{"compound": "cubic boron nitride", "method": "TASK", "calculated band-gap energy [eV]": 5.5, "experimental value": "band gap = 6.2 eV (zincblende, 298 K)"}
{"compound": "SrCuSeF", "space_group": "P4/nmm", "method": "hybrid DFT (HSE06)", "calculated minimum direct energy gap [eV]": 2.49, "experimental value": "SrCuSeF (P4/nmm): optical gap = 2.8 eV (at an unstated temperature, by optical transmission, on a film)"}
{"compound": "Ba2CoO6Sb", "space_group": "P4mm", "method": "DFT (r2SCAN)", "ρ_calc [g/cm3]": 6.83, "E_hull (compound itself excluded from the hull) [meV atom⁻¹]": 26, "E_coh [eV/atom]": 5.03}
{"compound": "PtYb", "space_group": "Pm-3m", "method": "DFT (PBE)", "atomic volume [Å³ per atom]": 21, "experimental value": "PtYb (Pnma): volume = 20.63 Å³/atom (diffraction)"}
{"compound": "Mn5P2Se2", "space_group": "Pccm", "method": "DFT (r2SCAN)", "net magnetic moment μ [μB per atom]": 0.0}
{"compound": "Cs2SiTe3", "space_group": "C2/m", "method": "DFT (PBE)", "ρ_calc [g/cm3]": 3.38, "E_hull (compound itself excluded from the hull) [meV atom⁻¹]": 58, "E_coh [eV/atom]": 2.86}
{"compound": "NaTlTe2", "space_group": "I4/mcm", "method": "hybrid DFT (HSE06)", "calculated band-gap energy [eV]": 0.1}
{"compound": "CuNbO3", "space_group": "C2/m", "method": "DFT (r2SCAN)", "formation enthalpy [eV/atom]": -2.1}
{"compound": "F6FeLiPd", "space_group": "P-31c", "method": "DFT (r2SCAN)", "formation enthalpy [eV/atom]": -2.3}
{"compound": "MnRuAs", "space_group": "Pnma", "method": "DFT (r2SCAN)", "atomic volume [Å³ per atom]": 15, "experimental value": "MnRuAs (P-62m): volume = 14.76 Å³/atom (diffraction)"}
{"compound": "alpha-Si3N4", "space_group": "P31c", "method": "DFT (r2SCAN)", "atomic volume [Å³ per atom]": 10, "experimental value": "volume = 10.49 Å³/atom (diffraction)"}
{"compound": "O6Pb2RuSc", "space_group": "C2/m", "method": "DFT (r2SCAN)", "atomic volume [Å³ per atom]": 13}
{"compound": "CoH5LiY", "space_group": "P4/nmm", "method": "DFT (r2SCAN)", "ρ_calc [g/cm3]": 3.49, "E_coh [eV/atom]": 3.22}
{"compound": "AlCaLiP2", "space_group": "Cmc21", "method": "hybrid DFT (HSE06)", "calculated band-gap energy [eV]": 1.6}
{"compound": "CdO8V4Zn", "space_group": "I-4", "method": "hybrid DFT (HSE06)", "atomic volume [Å³ per atom]": 11}
{"compound": "AuK3N6", "space_group": "P-3m1", "method": "r²SCAN+rVV10", "atomic volume [Å³ per atom]": 23}
{"compound": "Sm7Cd6Si2", "space_group": "Cmmm", "method": "DFT (r2SCAN)", "ρ_calc [g/cm3]": 7.57, "E_hull (compound itself excluded from the hull) [meV atom⁻¹]": 38, "electronic DOS g(EF) [per eV per atom]": 0.78}
{"compound": "Ba2LiN3Ti", "space_group": "P4/nmm", "method": "DFT (r2SCAN)", "ρ_calc [g/cm3]": 5.33, "E_coh [eV/atom]": 4.56, "electronic DOS g(EF) [per eV per atom]": 0.03}
{"compound": "CoMg2Si3Y3", "space_group": "Amm2", "method": "DFT (r2SCAN)", "ρ_calc [g/cm3]": 4.27, "E_coh [eV/atom]": 4.39, "electronic DOS g(EF) [per eV per atom]": 0.34}
{"compound": "TiSnO3", "space_group": "C2/m", "method": "DFT (PBE)", "atomic volume [Å³ per atom]": 19}
{"compound": "AsSe2TlY2", "space_group": "R-3m", "method": "r²SCAN+rVV10", "atomic volume [Å³ per atom]": 28}
{"compound": "BaRaS4Si", "space_group": "Pnma", "method": "r²SCAN+rVV10", "ρ_calc [g/cm3]": 4.45, "E_hull (compound itself excluded from the hull) [meV atom⁻¹]": 43, "E_coh [eV/atom]": 4.86}
{"compound": "Ca3SnI8", "space_group": "R-3m", "method": "hybrid DFT (HSE06)", "calculated minimum direct energy gap [eV]": 2.85}
{"compound": "AuNi2Sn4", "space_group": "R-3m", "method": "DFT (r2SCAN)", "net magnetic moment μ [μB per atom]": 0.0}
{"compound": "AlF6Gd", "space_group": "R-3", "method": "DFT (r2SCAN)", "atomic volume [Å³ per atom]": 15}
{"compound": "Rb2HgNiCl6", "space_group": "R-3m", "method": "r²SCAN+rVV10", "calculated minimum direct energy gap [eV]": 1.70}
{"compound": "La2MgCu2", "space_group": "P4/mbm", "method": "DFT (r2SCAN)", "ρ_calc [g/cm3]": 5.78, "E_hull (compound itself excluded from the hull) [meV atom⁻¹]": -7, "E_coh [eV/atom]": 3.65, "electronic DOS g(EF) [per eV per atom]": 0.92}
{"compound": "Cr3O8V", "space_group": "Immm", "method": "r²SCAN+U", "atomic volume [Å³ per atom]": 10}
{"compound": "potassium osmate", "space_group": "P-62m", "method": "DFT (r2SCAN)", "net magnetic moment μ [μB per atom]": 0.0}
{"compound": "Al7InLa3Sr", "space_group": "R3m", "method": "DFT (r2SCAN)", "atomic volume [Å³ per atom]": 23}
{"compound": "Co2Cu4K3S6", "space_group": "C2/m", "method": "DFT (r2SCAN)", "formation enthalpy [eV/atom]": -0.7}
{"compound": "Li7MgSi2", "space_group": "P21/m", "method": "DFT (PBE)", "atomic volume [Å³ per atom]": 16}